DFT results

crystal, symmetry, functional, remark, result, lab value
iron(II) telluride, Cmme, r2SCAN+rVV10, -, upper limit of the phonon spectrum 254 1/cm; mean vibrational frequency 146 1/cm; Debye temperature from the first moment of the phonon density of states 281 K; widest gap in the phonon density of states 6 1/cm; zero-point vibrational energy 27.2 meV per atom; specific heat at constant volume at 298 K 0.259 J g⁻¹ K⁻¹, -
CuLuO2, R-3m, r2SCAN, -, upper limit of the phonon spectrum 742 1/cm; highest Γ-point LO phonon wavenumber 722 1/cm; mean vibrational frequency 297 1/cm; Debye temperature from the first moment of the phonon density of states 569 K; widest gap in the phonon density of states 116 1/cm; zero-point vibrational energy 55.2 meV per atom, -
BaCu2O8V2, I-42d, r2SCAN, -, upper limit of the phonon spectrum 921 1/cm; mean vibrational frequency 365 1/cm; Debye temperature from the first moment of the phonon density of states 700 K; widest gap in the phonon density of states 188 1/cm; zero-point vibrational energy 67.9 meV per atom; specific heat at constant volume at 298 K 0.496 J g⁻¹ K⁻¹, -
AgCu2Se4V, P-42m, r2SCAN, -, upper limit of the phonon spectrum 349 1/cm; highest Γ-point LO phonon wavenumber 344 1/cm; mean vibrational frequency 165 1/cm; Debye temperature from the first moment of the phonon density of states 316 K; widest gap in the phonon density of states 90 1/cm; zero-point vibrational energy 30.6 meV per atom, -
Se4V5, C2/m, r2SCAN, "may be too low, without LO-TO splitting", upper limit of the phonon spectrum 320 1/cm, -
CoF6NaRb2, Immm, r2SCAN+U, -, upper limit of the phonon spectrum 544 1/cm; highest Γ-point LO phonon wavenumber 544 1/cm; mean vibrational frequency 219 1/cm; Debye temperature from the first moment of the phonon density of states 419 K; widest gap in the phonon density of states 52 1/cm; zero-point vibrational energy 40.6 meV per atom, -
F4NiZn, Cmmm, r2SCAN+U, -, upper limit of the phonon spectrum 538 1/cm; mean vibrational frequency 274 1/cm; Debye temperature from the first moment of the phonon density of states 526 K; widest gap in the phonon density of states 0 1/cm; zero-point vibrational energy 51.0 meV per atom; specific heat at constant volume at 298 K 0.636 J g⁻¹ K⁻¹, -
Fe3GaGe2, P6/mmm, r2SCAN, -, upper limit of the phonon spectrum 321 1/cm; mean vibrational frequency 201 1/cm; Debye temperature from the first moment of the phonon density of states 385 K; widest gap in the phonon density of states 0 1/cm; zero-point vibrational energy 37.4 meV per atom; specific heat at constant volume at 298 K 0.359 J g⁻¹ K⁻¹, -
zircon-type ZrSiO4, -, r2SCAN, -, upper limit of the phonon spectrum 1108 1/cm; highest Γ-point LO phonon wavenumber 1100 1/cm; mean vibrational frequency 477 1/cm; Debye temperature from the first moment of the phonon density of states 915 K; widest gap in the phonon density of states 194 1/cm; zero-point vibrational energy 88.7 meV per atom, "Debye temperature = 725 K (zircon, derived from elastic constants)"
AcHICl, R3m, r2SCAN+rVV10, -, upper limit of the phonon spectrum 1077 1/cm; highest Γ-point LO phonon wavenumber 1077 1/cm; mean vibrational frequency 309 1/cm; Debye temperature from the first moment of the phonon density of states 592 K; widest gap in the phonon density of states 484 1/cm; zero-point vibrational energy 57.4 meV per atom, -
BaZn2Si2O7, Cmcm, r2SCAN, -, upper limit of the phonon spectrum 1064 1/cm; highest Γ-point LO phonon wavenumber 1064 1/cm; mean vibrational frequency 420 1/cm; Debye temperature from the first moment of the phonon density of states 806 K; widest gap in the phonon density of states 161 1/cm; zero-point vibrational energy 78.1 meV per atom, -
copper barium tin selenide, Ama2, r2SCAN+rVV10, -, upper limit of the phonon spectrum 248 1/cm; highest Γ-point LO phonon wavenumber 248 1/cm; mean vibrational frequency 126 1/cm; Debye temperature from the first moment of the phonon density of states 243 K; widest gap in the phonon density of states 16 1/cm; zero-point vibrational energy 23.5 meV per atom, "Debye temperature = 219.4 K (polycrystal, calorimetric, T^3 term of low-temperature heat capacity)"
Cl6CrNa3, P-31c, r2SCAN+U, -, upper limit of the phonon spectrum 351 1/cm; mean vibrational frequency 169 1/cm; Debye temperature from the first moment of the phonon density of states 325 K; widest gap in the phonon density of states 40 1/cm; zero-point vibrational energy 31.5 meV per atom; specific heat at constant volume at 298 K 0.700 J g⁻¹ K⁻¹, -
AgCoO8S2, C2/m, r2SCAN+U, "has imaginary modes; may be too low, without LO-TO splitting", upper limit of the phonon spectrum 1208 1/cm, -
AlBMgO4, Pnma, r2SCAN, -, upper limit of the phonon spectrum 1223 1/cm; highest Γ-point LO phonon wavenumber 1223 1/cm; mean vibrational frequency 546 1/cm; Debye temperature from the first moment of the phonon density of states 1047 K; widest gap in the phonon density of states 35 1/cm; zero-point vibrational energy 101.5 meV per atom, -
CuNiFe4O8, C2/m, r2SCAN+U, -, upper limit of the phonon spectrum 700 1/cm; mean vibrational frequency 355 1/cm; Debye temperature from the first moment of the phonon density of states 681 K; widest gap in the phonon density of states 0 1/cm; zero-point vibrational energy 66.0 meV per atom; specific heat at constant volume at 298 K 0.569 J g⁻¹ K⁻¹, -
EuKPS4, Pnma, r2SCAN+rVV10, has imaginary modes, upper limit of the phonon spectrum 593 1/cm; highest Γ-point LO phonon wavenumber 592 1/cm, -
CdPSbSn, I2_12_12_1, r2SCAN+rVV10, "may be too low, without LO-TO splitting", upper limit of the phonon spectrum 315 1/cm, -
Fe2Na3S4, Pnma, r2SCAN, -, upper limit of the phonon spectrum 386 1/cm; highest Γ-point LO phonon wavenumber 386 1/cm; mean vibrational frequency 190 1/cm; Debye temperature from the first moment of the phonon density of states 364 K; widest gap in the phonon density of states 27 1/cm; zero-point vibrational energy 35.3 meV per atom, -
Cu2HgSSe3Sn, Cm, r2SCAN, "may be too low, without LO-TO splitting", upper limit of the phonon spectrum 312 1/cm, -
H6LiMn3O24Se8, R-3, r2SCAN+U, -, upper limit of the phonon spectrum 3090 1/cm; highest Γ-point LO phonon wavenumber 3090 1/cm; mean vibrational frequency 553 1/cm; Debye temperature from the first moment of the phonon density of states 1062 K; widest gap in the phonon density of states 1697 1/cm; zero-point vibrational energy 102.9 meV per atom, -
CoMnSnTi, F-43m, r2SCAN, -, upper limit of the phonon spectrum 245 1/cm; mean vibrational frequency 158 1/cm; Debye temperature from the first moment of the phonon density of states 303 K; widest gap in the phonon density of states 11 1/cm; zero-point vibrational energy 29.4 meV per atom; specific heat at constant volume at 298 K 0.337 J g⁻¹ K⁻¹, -
Al7InN8, Cm, r2SCAN, -, upper limit of the phonon spectrum 882 1/cm; highest Γ-point LO phonon wavenumber 882 1/cm; mean vibrational frequency 501 1/cm; Debye temperature from the first moment of the phonon density of states 962 K; widest gap in the phonon density of states 29 1/cm; zero-point vibrational energy 93.2 meV per atom, -
Ba3In2As4, C2/m, r2SCAN+rVV10, "may be too low, without LO-TO splitting", upper limit of the phonon spectrum 228 1/cm, -